## tetragonal MgCa2Si2O7 [P-421m]
BLYP results
unit-cell edge length a: 7.951 Å
c-axis lattice parameter: 5.096 Å
experiment: a = 7.843, c = 5.01 Å (melilite, 298 K, X-ray diffraction)

## IrSe2 [Pnma]
DFT-r2SCAN results
unit-cell edge length a: 21.139 Å
unit-cell parameter b: 3.761 Å
c-axis lattice parameter: 5.979 Å
experiment: a = 20.94, b = 3.74, c = 5.93 Å (diffraction, on the paper's own axes)

## HgSb4S8 [C2/c]
BEEF-vdW results
unit-cell edge length a: 22.524 Å
unit-cell parameter b: 4.231 Å
c-axis lattice parameter: 31.005 Å
interaxial angle β: 104.05 deg

## chalcopyrite CdGeAs2
revPBE results
unit-cell edge length a: 6.103 Å
c-axis lattice parameter: 11.560 Å
experiment: a = 5.943, c = 11.217 Å (chalcopyrite, 298 K)

## C14 Laves phase Cr2Ti
vdW-DF-cx results
unit-cell edge length a: 4.829 Å
c-axis lattice parameter: 7.744 Å
experiment: a = 4.932, c = 7.961 Å (MgZn2 type (C14), high-temperature form)

## orthorhombic NaScSe2O6 [Pnma]
RPBE results
unit-cell edge length a: 13.394 Å
unit-cell parameter b: 5.615 Å
c-axis lattice parameter: 8.496 Å
experiment: a = 12.807, b = 5.465, c = 8.141 Å (298 K, diffraction, on the paper's own axes)

## cubic BaB6 [Pm-3m]
DFT (LDA) results
unit-cell edge length a: 4.207 Å
experiment: a = 4.28 Å (CaB6 type, X-ray diffraction)

## MgZn2-type Fe2Sc
r²SCAN+D3 results
unit-cell edge length a: 4.958 Å
c-axis lattice parameter: 8.086 Å
experiment: a = 4.953, c = 8.093 Å (C14 MgZn2 type, polycrystal, X-ray diffraction)

## CaMgSi [Pnma]
DFT (LDA) results
unit-cell edge length a: 7.301 Å
unit-cell parameter b: 4.345 Å
c-axis lattice parameter: 8.132 Å
experiment: a = 7.475, b = 4.427, c = 8.315 Å (296 K, diffraction, on the paper's own axes)

## cubic NaI [Fm-3m]
PBE0 results
unit-cell edge length a: 6.488 Å
experiment: a = 6.46 Å (300 K)

## corundum-type Nb2Mg4O9
DFT-PBE results
unit-cell edge length a: 5.206 Å
c-axis lattice parameter: 14.149 Å
experiment: a = 5.171 Å (Nb2Mn4O9 type)

## spinel Cr2ZnSe4
optB88-vdW results
unit-cell edge length a: 10.586 Å
experiment: a = 10.44 Å (spinel)

## NaFeO2 [Pna21]
PBE0 results
unit-cell edge length a: 5.695 Å
unit-cell parameter b: 7.089 Å
c-axis lattice parameter: 5.394 Å
experiment: a = 5.672, b = 7.136, c = 5.377 Å (diffraction, on the paper's own axes)

## tetragonal Ga5Ba4LiSe12 [P-421c]
optB88-vdW results
unit-cell edge length a: 13.742 Å
c-axis lattice parameter: 6.561 Å
experiment: a = 13.591, c = 6.515 Å (93 K, diffraction)

## orthorhombic Sn2BaS5 [Pccn]
PBE0 results
unit-cell edge length a: 6.690 Å
unit-cell parameter b: 10.697 Å
c-axis lattice parameter: 11.658 Å
experiment: a = 6.674, b = 10.607, c = 11.394 Å (293 K, diffraction, on the paper's own axes)

## CoSb3 [Im-3]
DFT-PBE results
unit-cell edge length a: 9.117 Å
experiment: a = 9.039 Å

## monazite-type SrSeO4
vdW-DF2 results
unit-cell edge length a: 7.058 Å
unit-cell parameter b: 7.519 Å
c-axis lattice parameter: 8.862 Å
interaxial angle β: 127.07 deg
experiment: b = 7.34 Å (single crystal, single-crystal X-ray diffraction, on the paper's own axes)

## Heusler SnMnNi2
vdW-DF-cx results
unit-cell edge length a: 5.980 Å
experiment: a = 6.045 Å (D0_3)

## euclase (BeAlSiO5H)
PBE+D3 results
unit-cell edge length a: 4.647 Å
unit-cell parameter b: 14.356 Å
c-axis lattice parameter: 4.797 Å
interaxial angle β: 100.25 deg
experiment: c = 4.633 Å (euclase, monoclinic, single crystal, 300 K, P21/a setting, single-crystal XRD, on the paper's own axes)

## cubic Cd4As2I3 [Pa-3]
DFT-HSE06 results
unit-cell edge length a: 13.189 Å
experiment: a = 12.993 Å (diffraction)

## trigonal SrGe2
PBE0 results
unit-cell edge length a: 4.108 Å
c-axis lattice parameter: 5.203 Å
experiment: a = 4.104, c = 5.165 Å (experimental value quoted from Evers et al.)

## B2 AlSc [Pm-3m]
optB86b-vdW results
unit-cell edge length a: 3.359 Å
experiment: a = 3.45 Å (CsCl type, 298 K)

## Fe2P-type Pd2Ge
DFT-PBE results
unit-cell edge length a: 6.763 Å
c-axis lattice parameter: 3.509 Å
experiment: a = 6.673, c = 3.386 Å (Fe2P type)

## wurtzite ZnS [P63mc]
DFT (LDA) results
unit-cell edge length a: 3.739 Å
c-axis lattice parameter: 6.141 Å
experiment: a = 3.84, c = 6.28 Å (wurtzite)

## β-alumina (Al11NaO17)
optB88-vdW results
unit-cell edge length a: 5.636 Å
c-axis lattice parameter: 22.716 Å
experiment: a = 5.59, c = 22.53 Å (β-Al2O3)

## gray tin (Sn)
HSE06+D3 results
unit-cell edge length a: 6.461 Å
experiment: a = 6.47 Å (α, gray, diamond cubic, 291 K)

## orthorhombic PbSrO3 [Pnma]
r²SCAN+D3 results
unit-cell edge length a: 5.994 Å
unit-cell parameter b: 8.327 Å
c-axis lattice parameter: 5.856 Å
experiment: a = 5.951 Å (powder X-ray diffraction, on the paper's own axes)

## monoclinic CdBi2S4 [C2/m]
vdW-DF-cx results
unit-cell edge length a: 13.028 Å
unit-cell parameter b: 3.974 Å
c-axis lattice parameter: 14.504 Å
interaxial angle β: 116.57 deg
experiment: a = 13.12, b = 3.986, c = 14.623 Å (single crystal, 296.2 K, single-crystal X-ray diffraction, on the paper's own axes)

## hexagonal NbB2
vdW-DF3-opt2 results
unit-cell edge length a: 3.100 Å
c-axis lattice parameter: 3.320 Å
experiment: a = 3.089, c = 3.303 Å (AlB2 type (C32), ideal composition, X-ray diffraction)

## Heusler Ru2MnSi [Fm-3m]
LAK results
unit-cell edge length a: 5.952 Å
experiment: a = 5.887 Å (L21, 298 K)

## Tl2Hg3S4 [C2/c]
optB86b-vdW results
unit-cell edge length a: 11.628 Å
unit-cell parameter b: 6.754 Å
c-axis lattice parameter: 13.119 Å
interaxial angle β: 115.03 deg

## Li2GeO3 [Cmc21]
DFT-PBE results
unit-cell edge length a: 9.692 Å
unit-cell parameter b: 5.528 Å
c-axis lattice parameter: 4.931 Å
experiment: a = 9.634, b = 5.481, c = 4.843 Å (diffraction, on the paper's own axes)